Calculated properties

SevenNet-l3i5+D3(BJ) (machine-learned potential) run on triclinic Si11GeN16 (P1), under uniaxial strain of +1% in the [001] direction finished: volume per atom = 10.7 Å³ per atom
GGA-PBEsol run on HfNbCN (R3m) finished: volume per atom = 11.3 Å³ per atom
GGA-PBE run on HgZnSn2O6 (R3), +2.4% biaxial strain in the (0001) plane finished: volume per atom = 13.3 Å³ per atom
DFT-LDA run on orthorhombic antimony sulfobromide (Pnma), (100) biaxial strain, ε = -1.2% finished: volume per atom = 24.4 Å³ per atom [lab value: unstrained SbSBr (Pnma): volume = 26.01 Å³/atom (diffraction)]